Calculated properties

crystal, symmetry, system, expt., method, calculated energy gap [eV]
AlB2-type hafnium diboride, P6/mmm, +1.5% shear strain between [1-100] and [11-20], "unstrained HfB2 (P6/mmm): band gap = 0 eV (a metal, no gap)", PBEsol+SOC, 0.00
AlBP2, P-4m2, -1% uniaxial strain along [100], -, PBE0, 1.96
rock-salt SrS, Fm-3m, "+1.5% biaxial strain in the (001) plane, other dimensions held", unstrained SrS (Fm-3m): band gap = 4.1 eV, GW (G₀W₀@PBE), 3.93
Hg2ZnTe3, I-4m2, on the lattice of Cd2ZnTe3, -, LDA, 0.00
HfZrSi2O8, I-4m2, -, -, GGA-PBE, 4.85
beta-trilithium nitride, -, +3% uniaxial strain along [1-100], unstrained Li3N (P6/mmm): band gap = 2.2 eV (300 K), GW (G₀W₀@PBE), 2.11
CsNaS, P4/nmm, at 0.5 GPa, -, HSE06@PBE, 3.71
NaCl-type barium sulphide, -, -1.5% biaxial strain in the (111) plane, "unstrained BaS (rock salt, Fm-3m): band gap = 3.8 eV (indirect)", GLLB-SC, 4.45
AuGa2, Fm-3m, "+3% uniaxial strain along [001], other dimensions held", "unstrained AuGa2 (CaF2 type, Fm-3m): band gap = 0 eV (a metal, no gap)", GGA-PBEsol, 0.00
InGaAlP3, P3m1, "+2.4% uniaxial strain along [0001], other dimensions held", -, LDA, 0.99
Zr2MoN, P63/mmc, -, -, GGA-PBEsol, 0.00
AgCuI2, I4/mcm, -, -, r²SCAN, 0.49